HSE06 run on orthorhombic BaSi2 [Pnma], +1.5% biaxial strain in the (010) plane finished: calculated smallest direct gap = 1.549 eV; vs measured: BaSi2 (Pnma): smallest direct gap 1.39 eV (film, 500 nm, 295 K, direct absorption edge from photocurrent spectrum)
PBEsol run on Hf2CoN2 [I4/mmm] finished: volume = 11.3 Å³/atom